Computed values

Q: What does DFT (PBEsol) give for rhombohedral lithium platinum oxide (Li₈PtO₆) (space group R-3, rhombohedral) (remark: without LO-TO splitting)?
A: The highest optical phonon frequency at Γ is 659 cm-1.

Task: estimate the PBE+D3(BJ) result for a sheet of Sb2OTe2.
Answer: ionization potential (IP) 4.64 eV

Q: What does rev-vdW-DF2 give for rhombohedral ordered In₀.₇₅Ga₀.₂₅As (space group R3m, rhombohedral) (+3.6% uniaxial strain along [0001])?
A: The atomic volume is 28.8 Å³/atom.

Q: What does rigid-ion Morse (force field) give for monoclinic magnesium zinc oxide (MgZn₂O₃) (space group P2₁/m, monoclinic)?
A: The atomic volume is 9.2 Å³/atom.

Q: What does mBJ give for Ga2AlPAs2 (space group Imm2) (-1% biaxial strain in the (001) plane)?
A: The directional harmonic mean hole mass ⟨1/mh*⟩⁻¹ is 0.261 m_0.

Q: What does PET-OMat-S (machine-learned potential) give for tetragonal intermetallic IrPt₃ (space group P4/mmm, tetragonal) (+1.2% shear strain between [100] and [001])?
A: The ΔE vs. the undeformed cell is 0.694 meV atom⁻¹ and the shear stress is 1.209 GPa.

Q: What does DFT (PBE) give for AgTaW2 (space group Cmm2)?
A: The calculated band-gap energy is 0.00 eV.

Task: estimate the BLYP result for NaSn2As2 (space group R-3m).
Answer: calculated band-gap energy 0.00 eV
Measurements on it find a band gap of 0 eV (metallic, no gap).

Task: estimate the DFT (PBEsol) result for tetragonal ordered InSb₀.₂As₀.₈ (space group I-4m2, tetragonal).
Answer: ΔEf -0.16 eV/atom

Q: What does DFT (PBE) give for CsGaS₂-mC16 (+1% uniaxial strain along [010])?
A: The a-axis lattice constant is 7.693 Å, the b-axis length is 12.52 Å, the lattice parameter c is 6.002 Å, the ρ is 3.326 g/cm³, the average nearest-neighbor distance ⟨dNN⟩ is 2.682 Å and the shortest S–neighbor distance in the first coordination shell is 2.325 Å.
Experimentally, CsGaS2 (monoclinic KFeS2 type, chains, C2/c) has a = 7.388, b = 12.128, c = 5.899 Å (single crystal, 293 K, single-crystal XRD, on the paper's own axes).

Q: What does DFT (PBEsol) give for Ba3Sr (space group P63/mmc)?
A: The ΔEf is 0.01 eV/atom.

Task: estimate the PBE+D3(BJ) result for GeSiO4 (space group P21/c) (remark: doubtful: it includes the strain energy of another functional's geometry).
Answer: ΔE vs. Pmn21 order -10.60 meV atom⁻¹

Task: estimate the TPSS result for tetragonal iridium cobalt silicide (IrCoSi₂) (space group P4/mmm, tetragonal).
Answer: atomic volume 11.8 Å³/atom

Task: estimate the MACE-MPA-0 (machine-learned potential) result for monoclinic ordered Sn₀.₅Ge₀.₂₅Si₀.₂₅ (space group Pm, monoclinic) (-3% uniaxial strain along [001]).
Answer: ΔE vs. the undeformed cell 6.063 meV atom⁻¹ and uniaxial normal stress (compression negative) -2.301 GPa

Q: What does DFT (PBE) give for rhombohedral lithium gallium sulfide (LiGaS₂) (space group R-3m, rhombohedral) (remark: without LO-TO splitting)?
A: The highest optical phonon frequency at Γ is 364 cm-1.

Q: What does DFT (PBEsol) give for trigonal ordered Hf₀.₅Zr₀.₅N (space group P3m1, trigonal)?
A: The a-axis lattice constant is 3.141 Å, the lattice parameter c is 21.66 Å, the ρ is 10.69 g/cm³, the average nearest-neighbor distance ⟨dNN⟩ is 2.256 Å, the shortest Hf–neighbor distance in the first coordination shell is 2.243 Å and the first-shell Hf bond distance (max.) is 2.261 Å.

Q: What does mBJ give for Cd4SeTe3 (space group Cm)?
A: The directional harmonic mean hole mass ⟨1/mh*⟩⁻¹ is 0.376 m_0.

Task: estimate the r²SCAN+SOC result for t-ZrO₂ (+1.5% biaxial strain in the (001) plane).
Answer: ΔE vs. the undeformed cell 8.922 meV atom⁻¹ and average in-plane normal stress (+ tensile, − compressive) 8.260 GPa

Q: What does DFT (PBE) give for orthorhombic Ti₄MoCN₄ (space group Imm2, orthorhombic)?
A: The a-axis lattice constant is 3.012 Å, the b-axis length is 4.270 Å, the lattice parameter c is 15.22 Å, the ρ is 6.030 g/cm³ and the average nearest-neighbor distance ⟨dNN⟩ is 2.125 Å.

Q: What does PET-OMat-S (machine-learned potential) give for orthorhombic In₂AlN₂Sb (space group Imm2, orthorhombic)?
A: The lowest q = 0 optical phonon frequency ν_opt (minus sign if imaginary) is 51.83 cm-1.

Q: What does DFT (PBE) give for monoclinic Y₂GeSiO₇ (space group Cm, monoclinic)?
A: The ΔEf is -2.93 eV/atom.

Q: What does DFT (PBE) give for cubic intermetallic RhCu (space group Pm-3m, cubic) (at 12 GPa)?
A: The N(E) within ~0.2 eV of EF is 1.965 states/eV per atom, the average band velocity magnitude at EF is 2.714 10⁵ m/s and the H − H(Cmmm) is -4.190 meV atom⁻¹.

Q: What does PET-OMat-S (machine-learned potential) give for tetragonal potassium hafnium molybdenum oxide (K₂HfMoO₆) (space group P4/mmm, tetragonal)?
A: The c44 is 78.90 GPa, the Poisson's ratio νH in the Hill approximation is 0.224, the polycrystalline longitudinal sound velocity is 7.075 km s⁻¹, the aggregate shear-wave velocity VS is 4.220 km s⁻¹ and the θD from elastic constants is 585.6 K.

Q: What does DFT (r2SCAN) give for hexagonal cadmium fluoride (CdF₂) (space group P6₂22, hexagonal)?
A: The calculated min. direct gap is 4.428 eV.
Experimentally, CdF2 (Fm-3m) has a smallest direct gap of 8.7 eV.